Computed values

Q: What does hybrid DFT (HSE06) give for NaReO4 in I4_1/a?
A: The formation energy from the elements is -1.79 eV per atom.
As measured, it has a formation enthalpy of -249.4 kcal/mol (298 K).

Task: estimate the DFT (r2SCAN) result for PdSO4 in P42/m.
Answer: cell volume per atom 13.7 A^3/atom

Q: What does r2SCAN+rVV10, from the Fermi surface give for CsSn2Bi2 in I4/mmm?
A: The mean intraband plasma frequency is 4.58 eV.

Task: estimate the DFT (r2SCAN) result for CsNa6Hg4 in P-6m2.
Answer: D_calc 5.09 g/cm3, decomposition energy (negative if stable) 14 meV per atom, cohesive energy of the solid 1.01 eV per atom and N(EF) 0.42 per eV per atom

Task: estimate the hybrid DFT (HSE06) result for clausthalite (PbSe).
Answer: cell volume per atom 29.4 A^3/atom
Experiment gives PbSe (Fm-3m) a volume of 28.71 Å³/atom (diffraction).

Q: What does r2SCAN with independent particles and HSE06's gap, at long wavelengths give for Ca2Ti3O8 in C2/m (gap: HSE06, wavelength: 589, thickness: 500)?
A: The independent-particle refractive index in the long-wavelength limit is 2.06 and the independent-particle birefringence Δn in the long-wavelength limit is 0.123.

Q: What does DFT (r2SCAN) give for K2InSb in Cmcm?
A: The formation energy from the elements is -0.35 eV per atom.

Q: What does r2SCANh give for La3GaO6 in Cmc2_1?
A: The magnetization M is 0.00 μ_B/atom.